orthorhombic MgSiN2 (Pna21): calculated and measured properties

### Debye temperature
| source | value | notes |
|---|---|---|
| r2SCAN, from the elastic constants | 901 K | calculated |
| r2SCAN | 904 K | calculated |
| experiment | 900 K | polycrystal, from elastic constants |

### Longitudinal speed of sound
| source | value | notes |
|---|---|---|
| r2SCAN | 10.4 km/s | calculated |
| r2SCAN, from the elastic constants | 10.36 km/s | calculated |
| experiment | 10.33 km/s | polycrystal |

### Transverse speed of sound
| source | value | notes |
|---|---|---|
| r2SCAN, from the elastic constants | 6.01 km/s | calculated |
| r2SCAN | 6.01 km/s | calculated |
| experiment | 5.99 km/s | polycrystal |